DFT results

Q: What does GGA-PBEsol give for Ni₃Pd [#187]?
A: The density of states within about 0.2 eV of the Fermi energy is 2.001 states/eV per atom, the mean magnitude of the group velocity on the Fermi surface is 1.994 10⁵ m/s, the spin polarization around the Fermi energy is -81.23 % and the highest spin moment of any atom is 0.769 Bohr magnetons.

Task: estimate the DFT-LDA result for a sheet of WSSe.
Answer: ionization energy 5.60 eV

Task: estimate the rigid-ion Morse (force field) result for ordered Mg₀.₅Zn₀.₅O [#156] (-1.5% uniaxial strain along [0001]).
Answer: strain energy per atom 0.531 meV per atom and uniaxial tensile stress (negative in compression) -0.888 GPa

Task: estimate the GGA-PBE result for Ta₃MoSi₄ [#6].
Answer: density of states within about 0.2 eV of the Fermi energy 0.554 states/eV per atom

Q: What does GGA-PBEsol give for wurtzite boron nitride?
A: The crystallographic density Dx is 3.501 g cm⁻³, the mean nearest-neighbour (NN) spacing is 1.560 angstrom, the unit cell dimension a is 2.543 angstrom, the lattice parameter c is 4.205 angstrom and the ⟨d⟩ from the B site to its 4 NNs is 1.564 angstrom.
In the lab, it shows a density of 3.49 g/cm³ (w-BN, wurtzite-like) and a = 2.55 Å (wurtzite, 300 K).

Q: What does r²SCAN give for Ti₃Nb₂Ru₅ [#10] (-0.8% uniaxial strain along [100])?
A: The unit cell dimension a is 6.877 angstrom, the b lattice parameter is 3.104 angstrom, the lattice parameter c is 6.995 angstrom, the crystallographic density Dx is 9.285 g cm⁻³, the mean nearest-neighbour (NN) spacing is 2.664 angstrom and the minimum distance from Ti to its nearest neighbors is 2.648 angstrom.

Task: estimate the GGA-PBE result for ordered InP₀.₅As₀.₅ [#156].
Answer: VRH shear modulus G 26.94 GPa, E_VRH 69.07 GPa, elastic constant C11 91.60 GPa, elastic constant C12 38.27 GPa, elastic constant C13 27.21 GPa and elastic constant C33 106.9 GPa

Task: estimate the SevenNet-0 (machine-learned potential) result for face-centered cubic nickel (at 12 GPa).
Answer: volume per atom 10.3 A^3/atom
In experiments on Ni (Fm-3m) at ambient pressure, the volume is 10.94 Å³/atom (293 K, diffraction).

Task: estimate the GGA-PBEsol result for cadmium tin phosphide chalcopyrite.
Answer: crystallographic density Dx 4.857 g cm⁻³, mean nearest-neighbour (NN) spacing 2.528 angstrom, unit cell dimension a 5.887 angstrom, lattice parameter c 11.57 angstrom and ⟨d⟩ from the Cd site to its 4 NNs 2.547 angstrom
When it is measured, the density is 4.86 g/cm³ (chalcopyrite, from lattice constants) and a = 5.9, c = 11.518 Å (chalcopyrite, 298 K).

Q: What does PBE+D3(BJ) give for Cu₃Hg₃P₄ [#215]?
A: The density of states within about 0.2 eV of the Fermi energy is 0.651 states/eV per atom.

Q: What does TPSS give for Ge3Sn [P-4m2] (-2.4% uniaxial strain along [110])?
A: The volume per atom is 26.4 A^3/atom.

Task: estimate the GW (G₀W₀@PBE) result for TiAsCl [P3m1] (+2% biaxial strain in the (0001) plane).
Answer: calculated direct gap Eg,dir 1.546 eV

Task: estimate the GGA-PBE result for Zr₄Co₇Ge₆ [#229].
Answer: volume per atom 14.4 A^3/atom

Task: estimate the GGA-PBEsol result for TaNbO₅ [#6] (-2.25% uniaxial strain along [100]) (remark: doubtful).
Answer: me* 0.53 m₀

Task: estimate the PET-OMAD-S (machine-learned potential) result for Hg₃Ga [#194].
Answer: enthalpy of formation 0.02 eV atom⁻¹

Q: What does DFT-LDA give for hP12-tungsten diboride [#194] (-1.6% biaxial strain in the (10-10) plane)?
A: The density of states within about 0.4 eV of the Fermi energy is 0.247 states/eV per atom, the strain energy per atom is 11.82 meV per atom and the average in-plane stress (tensile positive) is -13.69 GPa.